Simulation summary

| crystal | space group | case | method | result | lab value |
|---|---|---|---|---|---|
| MgCdSn2O6 | R3, rhombohedral | at 8 GPa | PBE | frequency of the lowest Γ-point optical mode (negative values denote imaginary frequencies) 119.2 cm⁻¹; average ε∞ 4.293; static refractive index n(0) averaged over directions 2.072 | - |
| Ba2CaAs2 | Cmc21 | - | PET-MAD-S 1.6 (machine-learned potential) | volume per atom 36.1 Å^3/atom | - |
| KAg2AsO4 | I-42m, tetragonal | -1.5% uniaxial strain along [110] | r²SCAN | calculated VBM–CBM gap 0.59 eV | - |
| HfSi5Ge6 | Cm, monoclinic | - | PBE | crystallographic density Dx 4.508 g/cc; mean NN distance 2.439 Å; a-axis lattice constant 13.44 Å; b-axis lattice constant 3.989 Å; c 11.45 Å; lattice angle β of the conventional cell 115.2 degrees | - |
| SiC7 | P-43m, cubic | +2% biaxial strain in the (001) plane | Tersoff (force field) | volume per atom 6.9 Å^3/atom | - |
| γ-GaSe | R3m, rhombohedral | -3% biaxial strain in the (0001) plane | PET-OMat-S+D3(BJ) (machine-learned potential) | volume per atom 23.4 Å^3/atom | unstrained GaSe (P63/mmc): volume = 24.24 Å³/atom (diffraction) |
| Ga2SeS | Pmn21, orthorhombic | - | PBEsol | frequency of the lowest Γ-point optical mode (negative values denote imaginary frequencies) 57.05 cm⁻¹; average ε∞ 8.088; static refractive index n(0) averaged over directions 2.844 | Ga2SeS (alloy, P63/mmc): electronic permittivity = 6.21 (single-oscillator fit of optical refractive index) |
| YScSi2O7 | C2, monoclinic | +3% biaxial strain in the (010) plane | PBEsol | first-shell Y bond distance (max.) 2.455 Å; strain component in the direction normal to (010) -2.991 % | - |